β-ZrNBr: calculated and measured properties

### Lattice constant a
| source | value | notes |
|---|---|---|
| r2SCAN+D3(BJ) | 3.64 Å | calculated |
| PBE+D3(BJ) | 3.635 Å | calculated |
| lab | 3.64 Å | single crystal, single-crystal X-ray diffraction |

### Lattice constant c
| source | value | notes |
|---|---|---|
| r2SCAN+D3(BJ) | 29.28 Å | calculated |
| PBE+D3(BJ) | 29.2 Å | calculated |
| lab | 29.2 Å | 270 K, powder neutron diffraction |